Calculated properties

Zr₅Si₂C₂N₆ (R3̄m, rhombohedral) by DFT (r2SCAN) => net magnetic moment 0.00 μB/atom
CaNi₄Sn₂ (I4/mcm, tetragonal), C interstitial (Cᵢ) by DFT (r2SCAN) => binding energy of one added C atom -1.68 eV, volume that one added C atom takes up 13.5 Å³, change of the cell's net moment with one C atom added 0.00 μB
Sr2Al2O5 (Ima2) by r2SCAN+U, at the ground state's structure => estimated depth of Ce³⁺'s 5d level below the conduction band -0.44 eV
Ba₂SrAs₂ (P2₁/c, monoclinic) by r2SCAN+rVV10 => volume 40.7 Å³/atom
ScTi₅N₄ (Fddd, orthorhombic) by DFT (PBEsol) => net magnetic moment 0.00 μB/atom
CuZn₂AlS₄ (Pmn2₁, orthorhombic) by DFT (r2SCAN) => net magnetic moment 0.00 μB/atom
Sc2PbB3 (P-6m2), no spin by r2SCAN+rVV10 => formation energy -0.71 eV/atom
GaAl₅O₉ (P3c1, trigonal) by DFT (r2SCAN) => density 4.44 g/cm³, energy above competing phases 8 meV/atom, cohesive energy 6.19 eV/atom
LaZnPO (P4/nmm, tetragonal) by r2SCAN+rVV10 => volume 17.9 Å³/atom
tetragonal SrTiO₃ (I4/mcm, tetragonal) by hybrid DFT (HSE06) => theoretical band gap 3.41 eV; vs experimental value: band gap 3.26 eV (perovskite, single crystal, 3 K, optical absorption)
Cs₂MgBr₂Cl₂ (I4/mmm, tetragonal) by hybrid DFT (HSE06) => theoretical band gap 5.20 eV
K5Na13Ba9O18 (P31m) by hybrid DFT (HSE06) => theoretical band gap 3.65 eV
HgCd₂F₆ (P3₁12, trigonal) by r2SCAN+rVV10 => net magnetic moment 0.00 μB/atom
Zn4ScTe6 (P-3m1) by DFT (r2SCAN) => volume 29.2 Å³/atom
GaAlGeO₅ (P1̄, triclinic) by r2SCAN+rVV10 => net magnetic moment 0.00 μB/atom
ZnGeO3 (C2/c), neutral O vacancy, O-rich by DFT (r2SCAN) => formation energy 3.39 eV
Er₅TlGa₂ (I4/mcm, tetragonal) by DFT (r2SCAN) => volume 25.6 Å³/atom
MgMoB4 (Immm), (112) surface by PET-MAD => adsorption energy of whole N2 by a learned potential, which relaxed the structures -0.76 eV
RbLi₂Sc₃O₆ (P2/m, monoclinic) by hybrid DFT (HSE06) => theoretical least direct gap 5.18 eV
monazite-type LaAsO₄ (P2₁/c, monoclinic) by DFT (r2SCAN) => net magnetic moment 0.00 μB/atom
RuSn (P2₁3, cubic) by DFT (r2SCAN) => volume 17.1 Å³/atom
Ba₃Sc₄O₉ (R3̄, rhombohedral), (011̄2)-oriented surface by r2SCAN+rVV10 => ionization energy 4.35 eV
Ba₅Ge₂N₆ (C2/m, monoclinic) by r2SCAN+rVV10 => density 5.77 g/cm³, energy above competing phases 72 meV/atom, cohesive energy 4.41 eV/atom
InVO₄ (Pnma, orthorhombic) by hybrid DFT (HSE06) => theoretical band gap 4.75 eV